{"compound": "ordered In0.5Al0.5N", "space_group": "P3m1, trigonal", "system": "P = 6 GPa", "method": "HSE06", "calculated band gap [eV]": 2.09, "measured": "In0.5Al0.5N (alloy, wurtzite, P63mc): optical gap = 2.56 eV (film, sputtered on sapphire, degenerate n-type 10^20-10^21 cm-3, Burstein-Moss shifted)"}
{"compound": "ordered MgS0.8Se0.2", "space_group": "R3m, rhombohedral", "method": "GGA-PBE", "hole mass (harmonic mean over directions) [m_e]": 0.718}
{"compound": "LaEuAl8", "space_group": "Cmmm", "method": "GGA-PBE", "density [g/cm³]": 3.960, "mean distance to the nearest neighbour [Å]": 2.750, "lattice constant a [Å]": 6.173, "lattice constant b [Å]": 11.16, "lattice constant c [Å]": 6.171, "mean distance from the La site to its 16 nearest neighbours [Å]": 3.439}
{"compound": "BiTlS2", "space_group": "R-3m, rhombohedral", "method": "GGA-PBE", "volume [Å³ per atom]": 27.8, "measured": "volume = 26.59 Å³/atom (295 K, diffraction)"}